Computed values

According to GGA-PBEsol, CdAu₂SiTe₄ (I4̄2m) has a heat of formation of -0.1 eV atom⁻¹.
At the optPBE-vdW level, B₂Sc₃N₅ (R3m) (remark: doubtful) shows an electron effective mass of 1.92 m_0.
According to GFN1-xTB (tight binding), ordered PbSe₀.₅Te₀.₅ (R3̄m) (-3% biaxial strain parallel to (0001)) (remark: without LO-TO splitting) has an ω_max(Γ) of 193 cm⁻¹.
According to r2SCAN meta-GGA, thortveitite (scandium disilicate) (C2/m) (+0.5% strain applied along the [001] axis) has an elastic strain energy of 0.164 meV/atom and a tension-positive uniaxial stress of 0.900 GPa.
At the DFT-LDA level, KNbSe3 (Amm2) shows a heat of formation of -0.8 eV atom⁻¹.
According to PET-MAD-S 1.6 (machine-learned potential), KBiSSe (R3m) has a second-order elastic constant C44 of 24.90 GPa, a Poisson's ratio (Voigt–Reuss–Hill average) of 0.252, a longitudinal wave velocity of the polycrystalline aggregate of 3.565 km s⁻¹, a polycrystalline shear wave velocity of 2.053 km s⁻¹ and a Debye temperature derived from elastic moduli of 220.9 K.
According to HSE12, Au₅Sr (P6/mmm) has a cell volume per atom of 21 Å³ per atom. Experiment gives it a volume of 21.10 Å³/atom (diffraction).
According to r2SCAN meta-GGA, HfS (hafnium monosulfide) (I4₁md) has a cell volume per atom of 17 Å³ per atom.
According to TPSS, LiH (R3m) has a cell volume per atom of 8 Å³ per atom. In the lab, LiH (Fm-3m) shows a volume of 8.45 Å³/atom (diffraction).
According to r2SCAN meta-GGA, SnGeC (F222) has an electronic density of states near the Fermi level (within about 0.4 eV) of 0.332 states/eV per atom and a maximum zone-centre phonon frequency ω_max of the modelled cell of 656.7 cm⁻¹.
According to r2SCAN+D3(BJ)-ATM+SOC, In₂ZnHf (C2/m) has an electronic density of states near the Fermi level (within about 0.4 eV) of 0.281 states/eV per atom.
At the PET-OMat-S+D3(BJ) (machine-learned potential) level, MoN₂ (molybdenum dinitride) (P6₃/mmc) (at a pressure of 15 GPa) shows a κl,avg (300 K) of 185.0 W/(m K), a basal-plane (⊥ c) lattice thermal conductivity at T = 300 K of 186.2 W/(m K), a κL along the c axis at 300 K of 182.8 W/(m K) and a direction-averaged lattice contribution to the thermal conductivity at 300 K with every element isotopically pure of 308.7 W/(m K).
At the B3LYP+SOC level, Al₃Cu₃SeS₅ (P31m) shows a calculated E_gap of 0.9 eV.
At the MGGAC level, AgTi₂ZrN (P4/mmm) shows an electronic density of states near the Fermi level (within about 0.2 eV) of 0.778 states/eV per atom.
At the HSE06 hybrid DFT level, ordered Sn₀.₂₅Si₀.₂₅Ge₀.₅ (P4̄m2) (-2.25% biaxial strain parallel to (001)) shows a calculated E_gap of 0.6 eV.
According to GGA-PBEsol, Ag₂LaMg (Fm3̄m) has a cell volume per atom of 23 Å³ per atom.
According to HISS, IrMoSi (Imma) (at the lattice parameters of MoIrAl) has a calculated E_gap of 0.0 eV.
According to WC, ordered Ge₀.₂₅Si₀.₇₅ (P3m1) (+2.4% biaxial strain parallel to (0001)) has an elastic strain energy of 15.20 meV/atom and an average of the two in-plane principal stresses (tension taken as positive) of 4.720 GPa.
According to HSE06 hybrid DFT, HgCd₂MgSe₄ (P3m1) (at the lattice parameters of MgCd₂HgS₄) has a calculated lowest direct band-gap energy E_dir of 1.495 eV.
According to r2SCAN meta-GGA, ordered Mg₀.₅Hg₀.₅Te (Pmn2₁) (at a pressure of 1 GPa) has a calculated E_gap of 1.0 eV.
According to DFT-LDA, CsIO₃ (cesium iodate) (R3m) has a wavenumber of the lowest-lying optical phonon at the Brillouin zone centre (negative if imaginary) of 97.46 cm⁻¹.
At the r2SCAN meta-GGA level, 2H-CuAlO2 (P63/mmc) (-4.5% uniaxial strain along [1-100], other dimensions held) shows a calculated E_gap of 2.3 eV.
At the HSE06 hybrid DFT level, AgHfGe (P6̄m2) shows an electronic density of states near the Fermi level (within about 0.2 eV) of 0.349 states/eV per atom.
At the mBEEF level, Ta₂AlScO₈ (Cmmm) shows a harmonic average of the effective mass of holes over crystal directions of 2.066 m_0.
According to GGA-PBEsol, rock-salt TiC (Fm-3m) (+2% uniaxial strain along [111]) has a calculated E_gap of 0.0 eV.
At the r2SCAN-L level, AgSbSe (Pmn2₁) shows an electronic density of states near the Fermi level (within about 0.2 eV) of 0.355 states/eV per atom.
According to r2SCAN+rVV10, GeTe₂ (germanium ditelluride) (P2₁/c) (at the lattice parameters of SiTe₂) (remark: doubtful: the gap is so narrow that the bands may be crossed or inverted) has a calculated E_gap of 0.1 eV. In experiments on GeTe2 (phase not stated), the optical gap is 0.7 eV (film, crystallised by annealing at 200 C, 100 nm thick, Tauc plot).
According to r2SCAN meta-GGA, MgZn4S3Se2 (R3m) (+3.6% uniaxial strain along [1-100]) has a wavenumber of the lowest-lying optical phonon at the Brillouin zone centre (negative if imaginary) of 39.79 cm⁻¹.
According to DFT-LDA, CuRu₂Mo (P4/mmm) has an electronic density of states near the Fermi level (within about 0.2 eV) of 0.718 states/eV per atom and an average band velocity magnitude at EF of 3.291 10⁵ m/s.
According to HSE06@PBE, CuAu-ordered Ga₀.₅Al₀.₅As has a calculated E_gap of 1.8 eV.
According to r2SCAN+D3(BJ), AuAsS₂ (Cm) (at the lattice parameters of AuPS₂) (remark: doubtful: the gap is so narrow that the bands may be crossed or inverted) has a calculated lowest direct band-gap energy E_dir of 0.697 eV.
At the GGA-PBEsol level, ZnHf₂N (R3̄m) (-1.2% biaxial strain parallel to (0001)) (remark: without LO-TO splitting) shows an ω_max(Γ) of 557 cm⁻¹.